DFT results

compound; space group; case; expt.; theory; remark; result
arsenic pentafluoride (AsF₅); I4/m, tetragonal; under 1 GPa pressure; AsF5 (P63/mmc) at ambient pressure: volume 15.42 Å³/atom (diffraction); DFT-LDA; -; atomic volume 11.0 Å^3/atom
PbGeBiAs; R3m, rhombohedral; -; -; DFT-LDA; -; "density of electronic states g(E) within roughly 0.2 eV on either side of the Fermi level 0.327 states/eV per atom; mean Fermi speed 10.50 10⁵ m/s"
RuCoNi₂Ge₄; Pm, monoclinic; -; -; r2SCAN meta-GGA; -; atomic volume 13.6 Å^3/atom
B2 AlRu; -; -3% uniaxial deformation along [111]; unstrained AlRu (Pm-3m): volume 13.39 Å³/atom (diffraction); DFT (PBE); -; atomic volume 13.4 Å^3/atom
ordered Ti₀.₅Zr₀.₅C; P4/nmm, tetragonal; -; -; SevenNet-l3i5 (machine-learned potential); -; ΔEf -0.80 eV/atom
PbSi₂Ge₃; I4̄m2, tetragonal; at the lattice parameters of SnSi₂Ge₃; -; DFT (PBE); -; "average distance from each atom to its closest neighbor 2.471 angstrom; ⟨dNN⟩ (Pb site, 4-fold coordination) 2.669 angstrom"
lithium bromide (LiBr); P6₃/mmc, hexagonal; -; -; WC; doubtful; orientationally averaged effective hole mass (harmonic average) 1.463 mₑ
2H-Si₀.₅Ge₀.₅; -; -; -; r2SCAN meta-GGA; -; "polycrystalline shear modulus in the Voigt-Reuss-Hill approximation 63.92 GPa; modulus of elasticity (Hill average) 152.9 GPa; elastic modulus C11 179.0 GPa; elastic modulus C12 42.64 GPa; elastic modulus C13 25.95 GPa"
Ru₇Rh₃; P6̄m2, hexagonal; -; -; DFT (PBEsol); -; density of electronic states g(E) within roughly 0.2 eV on either side of the Fermi level 0.975 states/eV per atom
TaNbSe₅; I4mm, tetragonal; -; -; DFT (PBEsol); -; "theoretical density 4.085 g cm⁻³; average distance from each atom to its closest neighbor 2.425 angstrom; a-axis lattice constant 6.762 angstrom; lattice constant c 11.89 angstrom; ⟨dNN⟩ (Se site, 2-fold coordination) 2.446 angstrom"
HfTiTaN3; P-3m1; +0.75% biaxial strain in the (0001) plane; -; DFT-LDA; -; "density of electronic states g(E) within roughly 0.4 eV on either side of the Fermi level 0.382 states/eV per atom; ⟨σ∥⟩ (tension positive) 3.636 GPa"
WV₃O₈; Pmmm, orthorhombic; +4.5% shear deformation between [010] and [001]; -; DFT (PBE); -; "average distance from each atom to its closest neighbor 1.946 angstrom; smallest first-neighbour distance of tungsten 1.927 angstrom; longest W bond length in the first coordination shell 1.996 angstrom"
boron nitride (BN); P6̄m2, hexagonal; +3% equibiaxial strain in (0001); -; GLLB-SC; doubtful: the k-points may have missed a band edge, or a crossing of bands; CBM effective mass 0.90 mₑ
ordered In₀.₆₂₅Al₀.₃₇₅N; C2/m, monoclinic; -0.5% equibiaxial strain in (010); -; r2SCAN meta-GGA; -; atomic volume 11.0 Å^3/atom
fluorite-type PtGa₂; Fm3̄m, cubic; -; -; DFT-LDA; -; "density of electronic states g(E) within roughly 0.2 eV on either side of the Fermi level 0.378 states/eV per atom; mean Fermi speed 10.61 10⁵ m/s; polycrystalline shear modulus in the Voigt-Reuss-Hill approximation 21.89 GPa; modulus of elasticity (Hill average) 62.39 GPa; elastic modulus C11 158.3 GPa; elastic modulus C12 128.0 GPa"
MgLi; Pm3̄m, cubic; at the lattice parameters of MgAu; -; DFT (PBEsol); without LO-TO splitting; ω_max(Γ) 378 cm-1
NiSi; Pmmn; -1.5% uniaxial strain along [001]; unstrained NiSi (Pnma): volume 12.15 Å³/atom (diffraction); r2SCAN meta-GGA; -; atomic volume 11.3 Å^3/atom
HfSnS₄; Cmmm, orthorhombic; -; -; r2SCAN meta-GGA; doubtful: it includes the strain energy of another functional's geometry; ΔEf -1.02 eV/atom
WSeTe; P-3m1; -; -; TPSS; doubtful: it includes the strain energy of another functional's geometry; ΔEf -0.27 eV/atom
MgCdGeSiO₆; R3, rhombohedral; -; -; PBE0@PBE; -; calculated bandgap energy 5.62 eV
AlMn; Pm3̄m, cubic; -; -; RPBE; not the ground state; magnetic moment per atom 0.00 Bohr magnetons per atom
ordered W₀.₇₅Mo₀.₂₅Se₂; Imm2, orthorhombic; +1% equibiaxial strain in (001), other strain components zero; -; DFT-LDA; doubtful; CBM effective mass 0.52 mₑ
AuGa₂; Fm3̄m, cubic; -; volume 18.57 Å³/atom (diffraction); DFT (PBEsol); -; atomic volume 18.8 Å^3/atom
AlB₅N₆; Cm, monoclinic; -; -; PET-OMAD-S (machine-learned potential); -; atomic volume 6.6 Å^3/atom